GGA-PBEsol gives Lu_{V} in monazite-type lanthanum vanadate (1 of 4 replaced) (remark: doubtful) a calculated widest gap near the Fermi level of 2.302 eV. In the lab, undoped LaVO4 (monoclinic monazite, P21/c) shows a band gap of 3.4 eV (powder, 300 K, diffuse reflectance). GGA-PBEsol predicts that Sb_{Ge} (site 1 of 2) in Ge2 O8 Ti1 Zr1 in Cmm2 (1 of 4 replaced) has a lattice constant a of 6.477 Å, a lattice constant b of 6.535 Å, a lattice constant c of 6.142 Å and a change in volume per atom of 3.403 %. GGA-PBEsol predicts that Te_{Se} (site 1 of 6) in Cd1 Se6 Zn5 in Cm (1 of 18 replaced) has a substitution energy of 0.55 eV. GGA-PBEsol predicts that neutral Va_{Zr} (15-fold site) in Mn1 Sb5 Zr10 in C2 (vs. pure elements, 32 atoms/cell) has a defect formation energy of 2.41 eV. r2SCAN+rVV10 gives a neutral Nb vacancy (next to 9 Co, 3 Cu, 3 Nb and 1 Ti) in TiNb3Co7Cu in Cm (36-atom cell, from the pure elements) a defect formation energy of 2.32 eV. GGA-PBEsol gives a (101̄0) slab of Bi1 La3 Se2 in P3̄m1 (3.8 Å slab) a work function of 3.87 eV. TASK gives neutral Cuᵢ in Mn1 Se4 Y2 in Fd3̄m (calculated in a cell of 28 atoms) (remark: doubtful: the moment doesn't fit the electron count, so bands are partly filled on this k-mesh) a calculated widest gap near the Fermi level of 1.575 eV and a calculated gap between filled and empty levels of 0.000 eV. HSE06 gives BaRu2AsP in I4mm a density of states within about 0.4 eV of the Fermi level of 0.246 states/eV per atom. HISS predicts that a (112̄0) slab of Al1 Cu6 in R3̄m (6.5 Å slab) has a work function of 4.25 eV. rMS-RPBEl gives a (110) slab of Ge1 Si3 V1 W1 in P4mm (11.3 Å slab) a density of states within about 0.2 eV of the Fermi level of 0.599 states/eV per atom. r²SCAN predicts that a (001) slab of Au3 Sc1 in Pmmn (5.0 Å slab) has a work function of 4.50 eV. r²SCAN gives a (100) slab of Ba1 Sb2 Zn2 in P4/nmm (10.1 Å slab) a work function of 3.59 eV. GGA-PBEsol predicts that a (100) slab of Al2 Au2 Dy1 in P4/nmm (4.3 Å slab) has a surface energy of 1.23 J/m2. HSE06 gives Al1 La5 Pd2 in Fmmm a density of states within about 0.4 eV of the Fermi level of 0.863 states/eV per atom. r²SCAN gives Cd5 Se2 Te3 in Imm2 an energy of formation of -0.64 eV/atom. HSE03 gives a (112̄0) slab of Ba1 Pt1 Sr1 in P3m1 (8.8 Å slab) a work function of 2.56 eV. r²SCAN predicts that a (110) slab of germanium in P4₂/mnm (d_slab = 9.2 Å, hydrogen termination) has an electron affinity of 3.54 eV. GGA-PBEsol gives Li_{Al} in A15 triniobium aluminide in Pm3̄n (12.5% Li-doped) a density of states within about 0.4 eV of the Fermi level of 1.263 states/eV per atom. r²SCAN predicts that a neutral Sn vacancy (next to 3 Si and 1 Sn) in Sn2Si5 in C2/m (42-atom cell) has a mean outward shift of the defect site's first shell of neighbours of -0.391 Å and a largest shift of a host atom of 0.613 Å. GGA-PBEsol predicts that a (110) slab of Cr1 Ge1 O4 in I4₁md (6.6 Å slab) has a net moment of 0.33 μB/atom. SG4 predicts that Ga1 In4 Se2 Te3 in R3̄m (remark: doubtful) has a density of states within about 0.2 eV of the Fermi level of 0.469 states/eV per atom. HSE06 gives K2 Se3 Te1 in P2₁/c an energy of formation of -0.80 eV/atom. GFN1-xTB (tight binding) gives neutral Va_{Ti} (next to 4 O) in C1 O4 Ti8 in P4̄m2 (calculated in a cell of 26 atoms) a density of states within about 0.4 eV of the Fermi level of 2.289 states/eV per atom. HSE06 gives a neutral La-on-Rb antisite (site 2 of 2) in Rb3LaCl6 in R-3 (30-atom cell, from the pure elements) (remark: doubtful: it includes the strain energy of another functional's geometry) a defect formation energy of 1.64 eV.